PET-OMAD-S (machine-learned potential) run on TaWC2 [P4/mmm], -1.5% biaxial strain in the (001) plane finished: volume = 10.4 Å³ per atom
PBE run on lanthanum scandate [P3m1] finished: lattice constant a = 3.711 Å, lattice constant c = 5.945 Å, density = 5.431 g/cm³, mean distance to the nearest neighbour = 2.197 Å, shortest distance from Sc to another atom = 1.998 Å [lab value: LaScO3 (perovskite, Pnma): density 5.786 g/cm³ (from unit-cell volume)]
PBE run on TaNb2C3 [Amm2] finished: volume = 11.6 Å³ per atom
PBE run on Al2As2KLa [Pm] (remark: doubtful: the gap is so narrow that the bands may be inverted) finished: mean electron mass = 0.24 electron masses
PBE run on Ca2Mg3Si [R-3m] finished: computed band gap = 0.00 eV
rev-vdW-DF2 run on ReSSe [R3m] finished: computed band gap = 0.00 eV [lab value: ReSSe (alloy, P-1): optical gap 1.39 eV (exciton peak in optical absorption)]
SevenNet-0+D3(BJ) (machine-learned potential) run on Au2BrF [I41md] (remark: doubtful: it relaxed to a cell whose proportions differ from the given one's by over 8%) finished: shear modulus (Hill average) = 7.43 GPa, Young's modulus (Hill average) = 20.61 GPa, elastic constant C11 = 37.60 GPa, elastic constant C12 = 18.35 GPa, elastic constant C13 = 27.24 GPa, elastic constant C33 = 75.06 GPa
RPBE run on CuTi [P-6m2], at 2.5 GPa finished: volume = 14.7 Å³ per atom [lab value: CuTi (P4/mmm) at ambient pressure: volume 14.08 Å³/atom (diffraction)]
LDA run on Hf3CN2 [P-3m1] finished: lattice constant a = 3.190 Å, lattice constant c = 7.788 Å, density = 13.93 g/cm³, mean distance to the nearest neighbour = 2.238 Å, shortest distance from N to its first shell of neighbours = 2.230 Å, longest distance from N to its first shell of neighbours = 2.284 Å
EAM (force field) run on AgCuNiPt [Pmmm] (remark: without LO-TO splitting) finished: top optical phonon = 255 cm⁻¹
r2SCAN+D3(BJ) run on AlIn2P2Sb [P3m1] finished: density of states within about 0.2 eV of the Fermi level = 0.017 states/eV per atom
r2SCAN run on Cr5Mn5Ni2O16 [Cm] finished: largest spin moment on one atom = 4.430 μB
BLYP run on AlLa2O6Sc [I4/m] finished: mean electron mass = 0.75 electron masses
LDA run on AlAs3BGa [P3m1], +1.6% biaxial strain in the (0001) plane finished: volume = 19.8 Å³ per atom
GFN1-xTB (tight binding) run on carbon [Fmmm], +3% shear strain between [010] and [001] finished: computed band gap = 0.00 eV [lab value: unstrained C (phase not stated): band gap 5.47 eV (300 K)]
PBEsol run on Al2AsB2P3 [Amm2] finished: hole mass (harmonic mean over directions) = 0.294 m_e, shear modulus (Hill average) = 70.55 GPa, Young's modulus (Hill average) = 174.4 GPa, Poisson's ratio (Hill average) = 0.236, Vickers hardness (empirical estimate) = 10.65 GPa
PBE run on MgZnO2 [Pmn21], +1.6% biaxial strain in the (001) plane finished: lowest optical phonon at the zone centre (negative if imaginary) = 115.1 cm⁻¹, mean electronic relative permittivity = 3.754, long-wavelength refractive index (mean over directions) = 1.937
LDA run on MoSeTe [R3m] finished: mean electronic relative permittivity = 16.90, long-wavelength refractive index (mean over directions) = 4.111
PBEsol run on phenacite-type germanium nitride, started as P63 finished: energy relative to the P63/m structure = 0.00 meV/atom
PBE run on AlGa2In3P6 [Cm] finished: energy of formation = -0.34 eV per atom
PBEsol run on cesium hexabromoplatinate [Fm-3m], on the lattice of Cs2PtCl6 finished: mean distance to the nearest neighbour = 2.722 Å, mean distance from the Br site to its first shell of neighbours = 2.469 Å
PBEsol run on manganese telluride [Cmc21], +1.5% uniaxial strain along [010] (remark: doubtful) finished: hole mass (harmonic mean over directions) = 1.425 m_e [lab value: MnTe (hexagonal, P63/mmc): hole mass 0.35 m_e (single crystal, 2.5e+17 carriers per cm³, 100 K, p-type, from thermopower and resistivity)]
PBE run on HfZr2SnS8 [C2/m], -1.5% biaxial strain in the (001) plane finished: energy relative to the unstrained cell = 4.026 meV/atom, mean in-plane stress, positive in tension = -1.607 GPa
GFN1-xTB (tight binding) run on tungsten diselenide, freestanding sheet, +1% biaxial strain in its plane (remark: without LO-TO splitting) finished: top optical phonon = 306 cm⁻¹